Calculated properties

DFT (PBE) gives WNiAl3 (I4mm) an atomic volume of 14 Å^3/atom.

B3LYP predicts that Y₂Sc₂AlInN₆ (P2/m) ((001)-plane biaxial strain: -4.5%) has a computed smallest valence-to-conduction band gap at the same k-point of 2.189 eV.

PW91 gives Mg₂Hg₃Te₅ (Imm2) (remark: doubtful: it includes the strain energy of another functional's geometry) a formation energy per atom of -0.4 eV atom⁻¹.

MACE-MPA-0 (machine-learned potential) gives Cd₅ZnS₆ (R3) ((0001)-plane biaxial strain: -2%) an atomic volume of 25 Å^3/atom.

r2SCAN meta-GGA gives MoRuN₂ (P3m1) (under an applied pressure of 20 GPa) an a-axis lattice constant of 2.826 Å, a lattice parameter c of 11.05 Å, a D_calc of 9.777 g/cm3, an average nearest-neighbor distance ⟨dNN⟩ of 2.055 Å, a minimum first-shell coordination distance d_min of N of 1.964 Å and a maximum distance from N to its first-shell neighbors of 2.243 Å.

DFT (PBE) gives Li3AsTe4 (I-42m) an electron band mass of 0.59 m₀.

rSCAN predicts that SnGeSe₂ (Pmc2₁) ((001)-plane biaxial strain: -0.5%) has a computed energy band gap of 0.7 eV.

DFT (PBEsol) predicts that AgHg (Pm3̄m) has an atomic volume of 19 Å^3/atom.

In experiments on NiAl (Pm-3m), the volume is 11.96 Å³/atom (diffraction). PW91 gives beta-NiAl an atomic volume of 12 Å^3/atom.

rVV10 gives HgSn₂ZnSe₄ (P4/nmm) a D_calc of 6.024 g/cm3, an average nearest-neighbor distance ⟨dNN⟩ of 2.743 Å, an a-axis lattice constant of 5.288 Å, a lattice parameter c of 16.15 Å and an average Se-site bond length (4 nearest neighbors) of 2.803 Å.

optB86b-vdW gives CdAc4HgGe2 (R-3m) (remark: doubtful: it includes the strain energy of another functional's geometry) a formation energy per atom of -0.5 eV atom⁻¹.

DFT (PBEsol) gives Ni₂Cu₃Al (Pm) ((001)-plane biaxial strain: +2.4%) a total magnetic moment per atom of 0.1 μ_B/atom.

DFT (PBEsol) gives a two-dimensional (2D) nanosheet of ScSb₃Se₄Te₂ (remark: doubtful) an IP of 5.2 eV.

PBE+U gives Li2V3BiO8 (C2/c) a formation energy per atom of -2.3 eV atom⁻¹.

DFT (PBEsol) predicts that AuCu₅Sn₆ (P3̄m1) ((101̄0)-plane biaxial strain: +3%) has a computed energy band gap of 0.0 eV.

In the lab, CoPd (alloy, Fm-3m) shows a saturation moment per atom of 1.165 μB (magnetic induction). DFT-LDA gives L10 CoPd a total magnetic moment per atom of 1.0 μ_B/atom.

DFT (PBEsol) predicts that CdHgSSe (P3m1) has a GH of 14.83 GPa, a VRH Young's modulus of 40.85 GPa, an elastic constant C11 of 76.62 GPa, an elastic constant C12 of 48.30 GPa, an elastic constant C13 of 40.03 GPa and an elastic constant C33 of 88.36 GPa.

DFT (PBEsol) gives MgZnTe₂ (P4̄m2) ((001) in-plane biaxial strain of +3%, no out-of-plane cell relaxation) an average nearest-neighbor distance ⟨dNN⟩ of 2.734 Å, a minimum first-shell coordination distance d_min of Zn of 2.704 Å and a maximum distance from Zn to its first-shell neighbors of 2.704 Å.

DFT (PBEsol) predicts that Zn2SSe (Cm) (-1% biaxial strain in the (100) plane) has a harmonic average of the effective mass of holes over crystal directions of 0.287 m₀, a strain energy of 1.900 meV per atom and a mean in-plane normal stress in the tension-positive convention of -1.485 GPa.

HSE06 hybrid DFT predicts that ZrGe₃O₈ (C222) has a computed smallest valence-to-conduction band gap at the same k-point of 4.054 eV.

DFT-LDA predicts that Ta2Mo2S5Se3 (Pm) (remark: doubtful: it includes the strain energy of another functional's geometry) has a formation energy per atom of -1.0 eV atom⁻¹.

DFT-LDA predicts that In₂GaAsSb₂ (Pmn2₁) has an atomic volume of 30 Å^3/atom.

PBE+D4 gives AuBiO₂ (P4mm) an average Fermi velocity of 2.479 10⁵ m/s.

r2SCAN meta-GGA predicts that NaCuH2S2 (Pccm) (-0.5% biaxial strain in the (010) plane) (remark: doubtful) has a harmonic average of the effective mass of holes over crystal directions of 1.569 m₀.

In experiments on LiNbO3 (R3c) at ambient pressure, the smallest direct gap is 4.0 eV (single crystal, 298 K, direct transition). r2SCAN meta-GGA gives ilmenite-type LiNbO3 (R-3) (at 12 GPa) a computed smallest valence-to-conduction band gap at the same k-point of 4.345 eV.

SevenNet-l3i5+D3(BJ) (machine-learned potential) gives GeSi₅N₈ (R3̄m) an atomic volume of 9 Å^3/atom.

r2SCAN meta-GGA predicts that PrBi₂O₄Br (P4/mmm) (in the PrBi₂O₄I lattice) has a total magnetic moment per atom of 0.2 μ_B/atom.

DFT-LDA predicts that GeSi₃O₈ (C2/m) ((100)-plane biaxial strain: +2%) has a computed energy band gap of 3.5 eV.

DFT (PBE) gives AlY₆Li (P6̄m2) an elastic constant C33 of 69.75 GPa and an elastic constant C44 of 22.33 GPa.

GFN1-xTB (tight binding) gives InGaN2 (P3m1) (+0.5% uniaxial strain along [0001]) an atomic volume of 15 Å^3/atom.

DFT-LDA gives arsenopyrite (FeAsS) (remark: doubtful) an electron band mass of 2.95 m₀.

PET-OMat-S (machine-learned potential) predicts that Hf₂HF (P4̄m2) (under an applied pressure of 6 GPa) has an atomic volume of 13 Å^3/atom.